Computed values

Cs3Na6SbAs2O12 (I222); r2SCAN meta-GGA; average electron effective mass 0.53 m₀
FeCoPCl (Pmm2, #25), at the lattice parameters of FeCoPBr; r2SCAN+rVV10; density of states within about 0.2 eV of the Fermi energy 0.653 states/eV per atom; average vF 2.276 10⁵ m/s
SnPb4S3Se2 (I4/mmm); r2SCAN meta-GGA; hole eff. mass (directional harmonic avg.) 0.128 m₀
wurtzite CdTe (P63mc), +1.6% biaxial strain in the (10-10) plane; r2SCAN meta-GGA; c-axis length 7.719 Å; mass density 5.558 g/cm^3; average distance from each atom to its closest neighbor 2.845 Å; d_min(Cd–first shell) 2.845 Å; maximum distance from Cd to its first-shell neighbors 2.867 Å; lattice strain Δd/d0 of the (101̄0) planes -1.577 %; vs expt.: unstrained CdTe (P63mc): a = 4.57, c = 7.47 Å; unstrained CdTe (wurtzite, P63mc): density 5.9 g/cm³ (300 K)
Ca₃CrN₃ (Cmcm, #63); DFT (PBEsol); ΔEf -1.05 eV atom⁻¹
VPd₆In (P4/mmm, #123); rVV10; ΔEf -0.34 eV atom⁻¹
In₃NiAl₃Ge₂ (P6̄2m, #189); DFT (PBEsol); ΔEf -0.07 eV atom⁻¹
MgZrPdCd (F4̄3m, #216); MS-B86bl; ΔEf -0.44 eV atom⁻¹
C₂₀H₁₄N₂S₆ (P2₁/c, #14), at 3 gigapascals; rVV10 (remark: doubtful: the cell isn't fully relaxed); calculated energy band gap 0.49 eV
krypton (Fm3̄m, #225), at 2 gigapascals; rSCAN; average electron effective mass 0.41 m₀; vs expt.: Kr (solid, Fm-3m) at ambient pressure: electron mass 0.5 m_e (from Wannier series of methyl iodide impurity, impurity absorption spectra)
HfNb₂Si₂C₅ (R3m, #160), -1.5% (0001) biaxial strain; OFR2; density of states within about 0.2 eV of the Fermi energy 0.380 states/eV per atom
SrCaPb₂Te₄ (Imma, #74), Imma-type order, 46% pairs of dissimilar atoms; evGW0@r2SCAN; calculated energy band gap 2.61 eV
HfCuGe (P6₃/mmc, #194); r2SCAN meta-GGA; average distance from each atom to its closest neighbor 2.530 Å
Sn₃Si₂GeN₈ (Cm, #8), at 2.5 gigapascals; GW (G0W0 from r2SCAN); calculated Eg^dir 2.424 eV
dibismuth tritelluride (R3̄c, #167); DFT (PBEsol); average electron effective mass 0.13 m₀; vs expt.: Bi2Te3 (tetradymite, R-3m): electron mass 0.58 m_e (density-of-states)
Sr₃Ca₃As₄N₂ (P6̄2m, #189); DFT (PBEsol); calculated energy band gap 0.15 eV